compound	space group	case	method	remark	result	experimental value
orthorhombic technetium phosphide (TcP3)	Pnma, No. 62	(010) face, film thickness 6.1 Å	PBEsol	-	work function 4.78 eV	-
alpha-NiMoO4	C2/m, No. 12	Zr_Mo defect (site 2 of 2), 1 of 4 replaced	PBEsol	-	energy of substitution -1.45 eV	-
tetragonal Ru-Ir-Zn compound Ru2Ir3Zn(101)	P4/mmm, No. 123	film thickness 13.1 Å	PBEsol	-	density of states within about 0.2 eV of the Fermi energy 0.927 states/eV per atom	-
tetragonal Mg-Au-Ag compound Mg2AuAg	P4/mmm, No. 123	Ca_Mg defect, 1 of 16 replaced	r2SCAN+SOC	-	density of states within about 0.4 eV of the Fermi energy 0.284 states/eV per atom	-
tetragonal Ir-Cu-Al compound IrCu2Al3	P4/mmm, No. 123	-	TASK	-	density of states within about 0.4 eV of the Fermi energy 0.273 states/eV per atom	-
hexagonal silver aluminum oxide (AgAlO2)	P6_3/mmc, No. 194	-	HSE12s	-	theoretical largest spacing between adjacent energy levels near the Fermi level 3.140 eV; theoretical electronic gap between occupied and empty levels 3.140 eV	AgAlO2 (Pna21): band gap = 2.83 eV
orthorhombic Mg-Ga compound Mg3Ga13	Amm2, No. 38	neutral Vac_Mg defect (next to 10 Ga and 2 Mg), 32 atoms per supercell	PBEsol	doubtful	density of states within about 0.4 eV of the Fermi energy 0.409 states/eV per atom	-
rhombohedral cesium bromide (CsBr3)	R-3m, No. 166	(11-20) face, film thickness 6.4 Å	PBEsol	-	EA 4.47 eV	-
triclinic indium aluminum antimonide (In6AlSb7)	P1, No. 1	neutral Vac_In defect (site 2 of 6), 28-atom cell, chemical potentials of the pure elements	optB88-vdW	doubtful	E_form 2.11 eV	-
orthorhombic hafnium oxide (HfO2)	Pmn2_1, No. 31	(100) face, film thickness 3.4 Å	HSE06	-	mean distance to the closest neighbouring atom 1.965 Å; film thickness (nucleus to nucleus) 1.959 Å; separation of the closest pair of atoms 1.945 Å	-
monoclinic HgZnSTe	P2, No. 3	As_Te defect (next to 1 Hg and 3 Zn), 1 of 6 replaced	HSE06+D3(BJ)	-	energy of substitution 1.45 eV	-
rhombohedral Y8ZnTe4Se3	R-3m, No. 166	neutral Vac_Te defect (site 1 of 2), 32 atoms per supercell	PBEsol	-	density of states within about 0.4 eV of the Fermi energy 0.546 states/eV per atom	-
Ta2NbP3	R32	(10-10) surface, 8.2 Å film	r2SCAN+SOC	doubtful: it includes the strain energy of another functional's geometry	surface energy γ 2.62 J/m^2	-
tetragonal titanium niobium carbide (TiNb4C4)	I4/m, No. 87	(001) face, film thickness 4.4 Å	r2SCAN+SOC	-	surface energy γ 1.96 J/m^2	-
orthorhombic barium yttrium silver selenide (BaYAgSe3)	Cmcm, No. 63	(110) face, film thickness 4.0 Å	HSE06	-	theoretical band gap E_g 1.95 eV	-
cubic RhPSe(001)	P2_13, No. 198	film thickness 11.6 Å	MGGAC	-	EA 4.96 eV	-
La2Ga2Sn	P4/mbm	Zn substituting for Ga, 1 in 12	r2SCAN+SOC	-	density of states within about 0.4 eV of the Fermi energy 0.556 states/eV per atom	-
LaNi2Si2	P4/nmm	(100) surface, 4.0 Å film	HSE06	-	work function 3.59 eV	-
cubic Sc-Co-Pd-Zn compound ScCoPdZn	F-43m, No. 216	neutral Vac_Sc defect, 32-atom cell, chemical potentials of the pure elements	PBEsol	-	E_form 3.07 eV	-
W3MoGe2Si6	C2/m	-	PBEsol	-	density of states within about 0.4 eV of the Fermi energy 0.157 states/eV per atom	-
hexagonal Zr3Ti3GeSi2	P-62m, No. 189	-	PET-MAD-S 1.6 (machine-learned potential)	-	mean atomic volume 18.0 Å³ per atom	-
Na4CdAs2	R-3m	-	r2SCAN	-	lattice parameter a 5.107 Å; c-axis length 26.29 Å	-
orthorhombic scandium nickel aluminum oxide (ScNiAlO4)	Imma, No. 74	neutral Sc_Ni defect, 28 atoms per supercell	HSE06	not the ground state	theoretical largest spacing between adjacent energy levels near the Fermi level 1.656 eV; theoretical electronic gap between occupied and empty levels 0.000 eV; net spin magnetization integrated over the cell 5 μB; maximum site-projected spin moment 1.728 μB	-
rhombohedral yttrium cobalt germanide (Y2Co3Ge)	R-3m, No. 166	Sc_Y defect, 1 of 8 replaced	HSEsol+SOC	-	density of states within about 0.4 eV of the Fermi energy 0.469 states/eV per atom	-